Calculated properties

- Hf3Zr2CN4 (space group R3m), +2% biaxial strain in the (10-10) plane: GGA-PBEsol calculated band gap 0.00 eV
- GaIn2BAs4 (space group Pm, no. 6): SevenNet-0 (machine-learned potential) arithmetic mean of the Voigt and Reuss shear moduli 19.36 GPa, VRH Young's modulus 51.90 GPa, ν_VRH 0.340, Vickers hardness (empirical model) 2.924 GPa, vL (polycrystal) 3.837 km s⁻¹, polycrystalline transverse sound velocity 1.888 km s⁻¹
- rock-salt VC (space group Fm-3m): SCAN volume 8.9 A^3/atom; vs measured: volume = 9.14 Å³/atom (diffraction)
- GaAs (space group R-3m, no. 166): GW (G0W0@PBE) calculated band gap 0.64 eV; vs measured: GaAs (cubic, F-43m): band gap = 1.35 eV